When a sheet of PtSe2 (on the lattice of PtS2) is calculated with HSE06, the calculated bandgap energy is 1.6 eV.
When zincblende AlP is calculated with PBEsol, the calculated bandgap energy is 1.4 eV. In the lab, it shows a band gap of 2.45 eV (300 K, indirect absorption edge).